InSb, (100) film, about 14 Å thick, with As for the outermost Sb | PBEsol | E$_{vac}$ − E$_F$: 4.2 eV
trigonal NiFeMn(11-20) in P3m1, 6.1 Å film | vdW-DF-C09 (remark: doubtful) | computed band gap: 0.0 eV
orthorhombic Hf$_2$MgO$_5$ in Cmcm | PBE | cell parameter a: 3.987 angstrom | b-axis length: 10.38 angstrom | unit-cell parameter c: 10.50 angstrom | mass per unit volume: 7.047 g cm⁻³ | average nearest-neighbor distance: 2.031 angstrom | shortest interatomic distance: 1.988 angstrom
hexagonal TiSi in P6$_3$/mmc | PBEsol (remark: doubtful) | density of electronic states g(E) within roughly 0.2 eV on either side of the Fermi level: 0.532 states/eV per atom
C54-TiSi$_2$(010), 6.1 Å film | PBE (remark: doubtful: it includes the strain energy of another functional's geometry) | surface energy: 1.9 J/m²
triclinic Ga$_6$PNAs$_3$Sb in P1, Ge substitutional on As (site 3 of 3), 1 in 12 | PBE | substitutional energy: 1.0 eV
trigonal Ga$_4$TeSe$_2$S in P3m1 | PBE+D3(BJ) | C13: 12.43 GPa | C33: 35.98 GPa | C44: 11.85 GPa
monoclinic CdCl4Mg in C2/m | LDA | bulk modulus B: 28 GPa
beta-Si$_3$N$_4$(0001), 7.3 Å film | PBEsol | computed minimum direct band gap: 1.931 eV [measured: bulk Si3N4 (Fd-3m): band gap = 5.05 eV]
trigonal SnSi$_5$C$_6$ in P3m1, neutral Si vacancy (site 3 of 5), 48-atom cell | r2SCAN (remark: doubtful) | net spin magnetisation per cell: 0.249 Bohr magnetons | maximum spin magnetic moment on a single atom: 0.314 Bohr magnetons
orthorhombic ZrGeSi(110) in F222, 6.6 Å film | r2SCAN | density of electronic states g(E) within roughly 0.4 eV on either side of the Fermi level: 0.495 states/eV per atom
3R-MoS$_2$, nanosheet, 1 layer | rSCAN | valence band maximum below the vacuum level: 6.2 eV [measured: MoS2 (2H monolayer, P63/mmc): ionisation energy = 6.02 eV (monolayer, UPS)]
CuPt-ordered AlGaAs$_2$, Sb substitutional on As (next to 1 Al and 3 Ga), 1 in 14 | PBEsol | cell parameter a: 4.043 angstrom | unit-cell parameter c: 19.81 angstrom | average bond length at the dopant site (4 nearest neighbors): 2.605 angstrom | lattice volume change on a per-atom basis: 1.615 %
cubic Al$_4$Ni$_{11}$Cu in Pm-3m | PBE | E$_f$: -0.4 eV atom⁻¹
Janus PtSSe in P3m1 | PBE+D3(BJ) | V/N: 18 Å³ per atom
cubic KSb$_2$ in Fd-3m, neutral K vacancy, 24-atom cell | PBEsol (remark: doubtful: the cell's symmetry or starting geometry may have kept it from a lower structure) | mean radial displacement of the defect's first coordination shell (positive outward): -0.058 angstrom | largest displacement magnitude among host-lattice atoms: 0.121 angstrom